With r2SCAN, we obtain for Sc3Li2Zn in P4/mmm a single-crystal elastic constant C33 of 55.91 GPa, a single-crystal elastic constant C44 of 31.84 GPa, a Poisson's ratio (Hill) of 0.278, a longitudinal sound speed in the polycrystalline material of 5.147 km/s, a polycrystalline transverse sound velocity of 2.855 km/s and a θD from the mean sound velocity of 347.1 K. Calculations on BaCaBiTaO6 in R3 with PBEsol yield a single-crystal elastic constant C33 of 154.2 GPa, a single-crystal elastic constant C44 of 47.61 GPa, a Poisson's ratio (Hill) of 0.307, a longitudinal sound speed in the polycrystalline material of 5.032 km/s, a polycrystalline transverse sound velocity of 2.656 km/s and a θD from the mean sound velocity of 359.9 K. With PBEsol, we obtain for Ti3Cu4Si2 in P-62m a single-crystal elastic constant C33 of 237.3 GPa, a single-crystal elastic constant C44 of 115.5 GPa, a Poisson's ratio (Hill) of 0.272, a longitudinal sound speed in the polycrystalline material of 6.667 km/s, a polycrystalline transverse sound velocity of 3.729 km/s and a θD from the mean sound velocity of 521.6 K. With PBEsol, we obtain for Zr2AuAl2 in P4/mbm a single-crystal elastic constant C33 of 186.6 GPa, a single-crystal elastic constant C44 of 107.7 GPa, a Poisson's ratio (Hill) of 0.234, a longitudinal sound speed in the polycrystalline material of 5.509 km/s, a polycrystalline transverse sound velocity of 3.246 km/s and a θD from the mean sound velocity of 405.4 K. With HSE06, we obtain for AuRhO2 in P63/mmc a single-crystal elastic constant C33 of 415.8 GPa, a single-crystal elastic constant C44 of 35.50 GPa, a Poisson's ratio (Hill) of 0.358, a longitudinal sound speed in the polycrystalline material of 4.997 km/s, a polycrystalline transverse sound velocity of 2.348 km/s and a θD from the mean sound velocity of 338.3 K. With PBEsol, we obtain for La2Ag2SiAl in P3m1 a single-crystal elastic constant C33 of 70.68 GPa, a single-crystal elastic constant C44 of 35.19 GPa, a polarization-averaged intraband plasma energy of 2.711 eV, a ħω_p,ab of 3.018 eV, a free-carrier plasma energy in the c direction of 1.956 eV and a ρ × λ (directional average) of 20.66 10⁻¹⁶ Ω m². With PBEsol, we obtain for Rh2IrAl3 in P4/mmm a single-crystal elastic constant C33 of 347.4 GPa, a single-crystal elastic constant C44 of 124.9 GPa, a polarization-averaged intraband plasma energy of 4.382 eV, a ħω_p,ab of 4.404 eV, a free-carrier plasma energy in the c direction of 4.337 eV and a ρ × λ (directional average) of 20.32 10⁻¹⁶ Ω m². Calculations on YNb3Al8 in R3m with PBEsol yield a single-crystal elastic constant C33 of 208.1 GPa, a single-crystal elastic constant C44 of 94.53 GPa, a Poisson's ratio (Hill) of 0.217, a longitudinal sound speed in the polycrystalline material of 6.994 km/s, a polycrystalline transverse sound velocity of 4.205 km/s and a θD from the mean sound velocity of 542.8 K. Calculations on alpha-quartz SiO2 in P3221 (at 4.5 GPa) with PBEsol yield a single-crystal elastic constant C33 of 142.1 GPa, a single-crystal elastic constant C44 of 56.14 GPa, a Poisson's ratio (Hill) of 0.203, a longitudinal sound speed in the polycrystalline material of 6.219 km/s, a polycrystalline transverse sound velocity of 3.796 km/s and a θD from the mean sound velocity of 551.7 K. Experiment gives SiO2 (P3121) at ambient pressure a transverse speed of sound of 4.09 km/s (295 K, Voigt-Reuss-Hill average of measured elastic constants) and a Debye temperature of 567 K (from elastic constants, from Voigt-Reuss-Hill speeds of measured elastic constants). Experiment gives SiO2 (P3221) at ambient pressure a Poisson's ratio of 0.084 (single crystal, Hill average of measured single-crystal constants). Experiment gives SiO2 (quartz, P3121) at ambient pressure a longitudinal speed of sound of 5970 m/s, or 5.97 km/s (mean over crystal orientations). Experiment gives SiO2 (quartz, trigonal, P3121) at ambient pressure a C33 of 105.75 GPa (single crystal, 298 K). Experiment gives SiO2 (α-quartz, P3121) at ambient pressure a C44 of 58 GPa (single crystal, approximately constant field). With PBEsol, we obtain for In4Sb3Se in I-42m a single-crystal elastic constant C33 of 48.77 GPa, a single-crystal elastic constant C44 of 12.57 GPa, a Poisson's ratio (Hill) of 0.377, a longitudinal sound speed in the polycrystalline material of 3.136 km/s, a polycrystalline transverse sound velocity of 1.393 km/s and a θD from the mean sound velocity of 143.9 K. Calculations on Zr2TiHfN4 in I4/mmm with PBEsol yield a single-crystal elastic constant C33 of 587.5 GPa, a single-crystal elastic constant C44 of 131.2 GPa, a Poisson's ratio (Hill) of 0.246, a longitudinal sound speed in the polycrystalline material of 7.592 km/s, a polycrystalline transverse sound velocity of 4.404 km/s and a θD from the mean sound velocity of 651.0 K. With PBEsol, we obtain for Zr2VMo2 in R-3m a single-crystal elastic constant C33 of 240.7 GPa, a single-crystal elastic constant C44 of 57.27 GPa, a Poisson's ratio (Hill) of 0.393, a longitudinal sound speed in the polycrystalline material of 4.986 km/s, a polycrystalline transverse sound velocity of 2.097 km/s and a θD from the mean sound velocity of 274.8 K.